According to r2SCAN+rVV10, C<sub>2</sub>H<sub>8</sub>N<sub>2</sub>O<sub>3</sub> [Pna2<sub>1</sub>] has a hole effective mass along the b axis of 36 m₀ and a hole eff. mass (a direction) of 49 m₀.
At the r2SCAN+rVV10 level, BiGa [Fmmm] shows a mean Bader charge on gallium atoms of 0.03 e and a mean Bader charge on bismuth atoms of -0.03 e.
According to r2SCAN, AlZnCuPt [F-43m] has a lightness (L*) of 83, a CIE a* of 19, a CIE 1976 b* coordinate of 30 and a chroma (C*<sub>ab</sub>) of 36.
At the r2SCAN+rVV10 level, C11H12Cl2 [P-1] shows a theoretical minimum vertical gap between the valence and conduction bands of 4.43 eV.
When OsGd3O7 (Cmcm) is measured, the volume is 13.33 Å³/atom (diffraction). At the r2SCAN level, OsGd<sub>3</sub>O<sub>7</sub> [Amm2] shows an average volume per atom of 13.3 Å3/atom.
According to r2SCAN, Mn<sub>9</sub>W<sub>2</sub>Sc [C2] has a Sc 3d projected DOS at the Fermi level (states/eV per Sc atom) of 0.50, a W 5d projected DOS at the Fermi level (states/eV per W atom) of 0.85 and a Mn 3d projected DOS at the Fermi level (states/eV per Mn atom) of 0.56.
According to r2SCAN+rVV10 shifted to the HSE06 gap, C<sub>18</sub>H<sub>15</sub>Cl<sub>3</sub>PSb [P-1] has a 589 nm refractive index along an indicatrix axis inclined at 24° to a of 1.94, a refractive index (589 nm, 16° from c) of 2.01 and an index of refraction at 32° to the b-axis for a wavelength of 589 nm of 2.03.
At the r2SCAN+rVV10 shifted to the HSE06 gap level, Ba2AsI [R-3m] shows a long-wavelength refractive index of 2.39, an ε<sub>∞</sub> of 5.69, an index of refraction at 589 nm of 2.75, a birefringence Δn at long wavelengths of 0.011, a birefringence (λ = 589 nm) of 0.022 and an absorption threshold for vertical transitions at α = 1 μm⁻¹ of 1.83 eV.
At the r2SCAN level, Cu<sub>2</sub>Ni<sub>15</sub>Y<sub>2</sub> [R-3m] shows a magnetization of 0.34 T and a degree of spin polarisation at the Fermi energy of -71 %.
According to r2SCAN+rVV10 shifted to the HSE06 gap, ScAcCs<sub>2</sub>Se<sub>4</sub> [P2/m] has a long-wavelength refractive index of 2.30, an ε<sub>∞</sub> of 5.27, an index of refraction at 589 nm of 2.48, a birefringence Δn at long wavelengths of 0.101, a birefringence (λ = 589 nm) of 0.161 and an absorption threshold for vertical transitions at α = 1 μm⁻¹ of 2.77 eV.
According to r2SCAN+rVV10 shifted to the HSE06 gap, Ag<sub>2</sub>YHoTe<sub>4</sub> [Cmm2] (remark: 4f levels left out) has a theoretical blueshift of the absorption onset from the bandgap of 0.52 eV, an absorption threshold for vertical transitions at α = 10 μm⁻¹ of 2.54 eV, an α at 589 nm (direct transitions only) of 2.6 per μm and a η<sub>max</sub> of an ideal 0.5 μm thick solar cell (direct transitions only) of 18.8 %.
According to r2SCAN, YbTlFr<sub>2</sub>F<sub>6</sub> [Fm-3m] has a formation energy of -3.21 eV per atom.
According to r2SCAN, MoHfMgO<sub>6</sub> [P4<sub>2</sub>nm] has an avg. Bader vol. (Mg) of 4.7 Å^3, an avg. Bader vol. (Hf) of 10.0 Å^3, an avg. Bader vol. (Mo) of 8.3 Å^3 and an avg. Bader vol. (O) of 13.4 Å^3.
At the r2SCAN level, LiZnPO4·H2O [Pca21] shows an electron effective mass along [001] of 0.52 m₀, an electron effective mass along the b axis of 0.53 m₀ and a m<sub>e</sub>*[100] of 0.54 m₀.
According to r2SCAN+U+rVV10, C<sub>12</sub>H<sub>18</sub>MnO<sub>14</sub>S<sub>2</sub> [P-1] has an energy above the ground-state hull of 106 meV per atom and a density of 1.86 g/cm^3.
According to r2SCAN, GaBF<sub>4</sub> [Pnma] has a Ga 4s PDOS per atom integrated over occupied states of 1.9, a Ga 4s-band center vs. VBM (occupied states) of -0.85 eV, a Ga 4p PDOS per atom integrated over occupied states of 0.4, a Ga 4p-band center vs. VBM (occupied states) of -4.10 eV, a B 2p PDOS per atom integrated over occupied states of 0.8 and a B 2p-band center vs. VBM (occupied states) of -6.15 eV.
At the r2SCAN level, Hf<sub>4</sub>SiC<sub>2</sub>P [P-6m2] shows a Re ε<sub>r</sub> at 633 nm wavelength of -3.5 and an imaginary dielectric function ε<sub>2</sub>(633 nm) of 23.
At the r2SCAN level, BiNi<sub>2</sub>As [Pbcm] shows a hyperbolic bandwidth of 0.00 eV and a mean interband ε″ (800–2500 nm) of 49.
At the r2SCAN level, Cr<sub>2</sub>PrRbO<sub>8</sub> [P-3m1] shows an electron effective mass in the ab plane of 1.6 m₀ and an electron effective mass along [001] of 8.1 m₀.
According to r2SCAN, ErSi<sub>2</sub> [I4<sub>1</sub>/amd] has a bare plasma frequency ω<sub>pl</sub> of 5.31 eV, a root-mean-square Fermi velocity of 7.63 ×10⁵ m/s, a product of electrical resistivity ρ and carrier mean free path λ of 13.9 ×10⁻¹⁶ Ω m², a lowest free-carrier plasma energy of 4.52 eV, a maximum plasma frequency of 6.62 eV and a ρ<sub>0λ</sub> along the best axis of 9.70 ×10⁻¹⁶ Ω m².
At the r2SCAN level, VNdGe<sub>3</sub> [P6<sub>3</sub>/mmc] shows a Nd 5d projected DOS at the Fermi level (states/eV per Nd atom) of 0.060, a V 3d projected DOS at the Fermi level (states/eV per V atom) of 0.46, a Ge 4s projected DOS at the Fermi level (states/eV per Ge atom) of 0.002 and a Ge 4p projected DOS at the Fermi level (states/eV per Ge atom) of 0.061.
According to r2SCAN+rVV10, CeAs [Fm-3m] has a Ce 5d PDOS per atom integrated over occupied states of 2.0, a Ce 4f PDOS per atom integrated over occupied states of 1.1, a centre of gravity of the occupied Ce 4f states with respect to the Fermi energy of -0.28 eV, an As 4s PDOS per atom integrated over occupied states of 1.5, a centre of gravity of the occupied As 4s states with respect to the Fermi energy of -10.07 eV and an As 4p PDOS per atom integrated over occupied states of 3.8.
According to r2SCAN+rVV10, CsK2SbI6 [R3] has a size of the Sb NMR quadrupolar coupling C<sub>Q</sub> of 5.31 MHz and a max. NQR freq. (Sb) of 1.59 MHz.
At the r2SCAN level, Al<sub>2</sub>Ga<sub>5</sub>Mg<sub>2</sub> [P-1] shows a C<sub>abs</sub>/V of a small sphere in water (400–700 nm) of 6.2 μm²/μm³ and a C<sub>abs</sub>/V of a small sphere in water (700–1350 nm) of 1.8 μm²/μm³.